tetragonal Ba-Zn-Ga compound BaZnGa in #129 by PBEsol => shear modulus (Hill average) 17.12 GPa, Young's modulus (Hill average) 42.45 GPa, elastic constant C11 72.73 GPa, elastic constant C12 6.64 GPa, elastic constant C13 16.86 GPa, elastic constant C33 31.37 GPa
trigonal Ag3HF2 in #164 by MS0 => calculated band gap 0.00 eV
tetragonal Ti-Fe-Ga compound Ti3Fe2Ga in #123 by r²SCAN => lattice constant a 2.936 Å, lattice constant c 9.483 Å, density 6.603 g/cm³, mean distance to the nearest neighbour 2.578 Å
tetragonal Sr-Ca-Al compound Sr2CaAl3 in #123, on the lattice of Sr2CaMg3 by r²SCAN => density of states within about 0.2 eV of the Fermi level 0.591 states/eV per atom, Drude plasma energy (mean over directions) 4.538 eV, Drude plasma energy (in the basal plane) 4.951 eV, Drude plasma energy (along c) 3.573 eV, resistivity times mean free path, ρλ (mean over directions) 16.49 10⁻¹⁶ Ω m², resistivity times mean free path, ρλ (in the basal plane) 15.05 10⁻¹⁶ Ω m²
monoclinic Li2CdSnS3Se in #8 by HSE06 => volume 23.5 Å³ per atom
tetragonal Y-Au-Cu-Ga compound YAu4CuGa2 in #123 by PBEsol => lowest optical phonon at the zone centre (negative if imaginary) -35.23 cm⁻¹
tetragonal barium vanadium oxide Ba2VO4 in #139 by PBEsol => volume 14.4 Å³ per atom
tetragonal ordered Cd0.25Zn0.75O in #115 by r²SCAN (remark: doubtful) => mean electronic relative permittivity 5.336, long-wavelength refractive index (mean over directions) 2.310
hexagonal Ti4GeC2P in #187 by r²SCAN => density 5.106 g/cm³, mean distance to the nearest neighbour 2.262 Å, lattice constant a 3.140 Å, lattice constant c 12.15 Å, mean distance from the Ti site to its 3 nearest neighbours 2.149 Å
LaAuSn in P63mc, +2% biaxial strain in the (0001) plane by PBEsol (remark: doubtful: the average over energy may be far from the value at the Fermi level itself, and can even change the other way) => density of states within about 0.2 eV of the Fermi level 0.213 states/eV per atom
hexagonal InGaO3 in P63/mmc, -1.5% uniaxial strain along [11-20] by r²SCAN => lattice constant c 12.10 Å, density 6.746 g/cm³, mean distance to the nearest neighbour 1.983 Å, shortest distance from In to its first shell of neighbours 2.179 Å, longest distance from In to its first shell of neighbours 2.196 Å, mean transverse strain 0.514 % [experimental value: unstrained InGaO3 (P63/mmc): a = 3.31, c = 12.039 Å (diffraction)]
rhombohedral Ge3C in #160 by optB86b-vdW (remark: doubtful: it includes the strain energy of another functional's geometry) => formation energy 0.54 eV per atom
rhombohedral Hf-Ta-Ti-Ir compound HfTa3Ti6Ir2 in #160 by MACE-MPA-0 (machine-learned potential) => transverse speed of sound in a polycrystal 2.203 km/s, elastic Debye temperature 285.4 K
LuSb2O4Cl in P4/mmm by PBEsol => mean electron effective mass 0.25 electron masses
tetragonal hafnium sulfide HfS2 in #87 by r²SCAN => lowest optical phonon at the zone centre (negative if imaginary) 50.88 cm⁻¹, mean lattice thermal conductivity at 300 K 4.237 W/(m K), lattice thermal conductivity along the c axis at 300 K 7.420 W/(m K), mean lattice thermal conductivity at 300 K with a single isotope of each element 4.252 W/(m K)
orthorhombic copper tin sulfide Cu2SnS3 in #44, at 3 GPa by HSE06 (remark: doubtful) => calculated band gap 0.67 eV